In$_{5}$BN$_{5}$As (space group Cm) | PBEsol (remark: doubtful: the cells may differ in a second way, such as a distortion that only some of them made, so their differences needn't come from the stated change) | volume: 16.3 Å3/atom
C$_{10}$H$_{5}$ClF$_{2}$P$_{2}$OS (space group P$\bar{1}$) | mTASK (remark: doubtful) | hole conductivity effective mass (directional harmonic mean): 3.393 m_0
MgCl$_{2}$, two-dimensional crystal, both in-plane lattice constants changed by +1% | WC (remark: doubtful: the differences between the cells may be largely numerical noise or rounding) | average electron effective mass: 0.39 m_0
Ti$_{5}$Ir$_{7}$ (space group P$\bar{3}$m1) | PBEsol | mean density of states in a window of roughly ±0.4 eV centred on E$_{F}$: 1.158 states/eV per atom
La$_{2}$Pd$_{2}$ZnCd (space group P$\bar{3}$m1) | HSE06 | mean density of states in a window of roughly ±0.4 eV centred on E$_{F}$: 0.610 states/eV per atom
ScGeNO$_{2}$ (space group I2$_{1}$2$_{1}$2$_{1}$) | HSE06 | volume: 10.1 Å3/atom
TaIr$_{5}$ (space group C2/m) | LDA (remark: without LO-TO splitting) | top zone-centre optical mode: 185 cm^-1
Ge2Bi2Te5, sheet | HSE06 | mean NN distance: 3.007 Å | z$_{max}$ − z$_{min}$ of the atomic positions: 14.41 Å | a-axis lattice constant: 4.299 Å | average distance from the Te site to its first coordination shell: 3.070 Å
CuCd$_{2}$GaS$_{4}$ (space group Pmn2$_{1}$) | PBEsol | volume: 21.4 Å3/atom
Ba$_{3}$SrFe$_{2}$Se$_{9}$ (space group P3m1), at 1.5 GPa | r2SCAN (remark: not the ground state) | volumetric strain: -3.662 %
Co$_{2}$CuAl$_{4}$ (space group I4/mmm) | PET-OMat-S (machine-learned potential) | volume: 13.6 Å3/atom
Cu$_{3}$Se$_{2}$ (space group R32) | HSEsol | mean density of states in a window of roughly ±0.2 eV centred on E$_{F}$: 0.517 states/eV per atom | isotropic shear modulus μ (Hill approximation): 25.98 GPa | E$_{VRH}$: 70.35 GPa | elastic constant C$_{11}$: 119.9 GPa | elastic constant C$_{12}$: 60.34 GPa | elastic constant C$_{13}$: 64.38 GPa
Heusler TiNi$_{2}$Ga (space group Fm$\bar{3}$m) | SevenNet-0 (machine-learned potential) | volume: 12.7 Å3/atom; vs experiment: volume 12.71 Å³/atom (diffraction)
CsNiRhCl$_{6}$ (space group P$\bar{3}$1m) | HSE06 | computed energy band gap: 0.00 eV
WVSTe$_{3}$ (space group P3m1), fixed WMoSTe$_{3}$ cell | vdW-DF-cx | net magnetic moment μ: 0.13 μB per atom
LiCuAg$_{3}$Zn$_{4}$ (space group Imm2), biaxially strained by +1.5% in the (010) plane | PET-OMat-S (machine-learned potential) | strain energy E$_{s}$: 2.685 meV/atom | mean biaxial stress (tension positive): 1.856 GPa
SnSe (space group I4/m), biaxially strained by -1.6% in the (001) plane | PBEsol | average electron effective mass: 0.39 m_0
D03 Fe$_{3}$Si | LDA | mean density of states in a window of roughly ±0.2 eV centred on E$_{F}$: 0.848 states/eV per atom | ⟨v$_{F}$⟩: 2.367 10⁵ m/s | spin polarization near E$_{F}$: -7.44 % | largest atomic spin magnetic moment: 2.526 Bohr magnetons; vs experiment: ordered moment 2.2 μB (DO3, for Fe, B site)
PdAu4Ag3 (space group I4/mmm), +2.4% biaxial strain in the (001) plane, other dimensions held | HSE06 | computed energy band gap: 0.00 eV
BaZn$_{2}$As$_{2}$ (space group P$\bar{3}$m1), biaxially strained by -2% in the (0001) plane | r2SCAN-L | volume: 23.4 Å3/atom; vs experiment: unstrained BaZn2As2 (Pnma): volume 23.19 Å³/atom (diffraction)
Cu$_{2}$SnTe$_{3}$ (space group Cm), Cm atomic arrangement | PET-OMat-S (machine-learned potential) | enthalpy of formation: -0.11 eV/atom; vs experiment: Cu2SnTe3 (phase not stated): formation enthalpy -118.7 kJ/mol (298 K, EMF)
IrCuZnGa (space group I$\bar{4}$m2), biaxially strained by +1.2% in the (001) plane | r2SCAN | mean density of states in a window of roughly ±0.2 eV centred on E$_{F}$: 0.310 states/eV per atom | ⟨v$_{F}$⟩: 7.505 10⁵ m/s | strain energy E$_{s}$: 1.630 meV/atom | mean biaxial stress (tension positive): 1.550 GPa
Hf$_{2}$Nb$_{2}$CN (space group P3m1), fixed Ti$_{2}$Nb$_{2}$CN cell | r2SCAN | mean NN distance: 2.159 Å | average Hf-site bond length (3 nearest neighbors): 2.196 Å
TiW$_{2}$Re$_{4}$ (space group I4mm) | LDA | mean density of states in a window of roughly ±0.2 eV centred on E$_{F}$: 0.822 states/eV per atom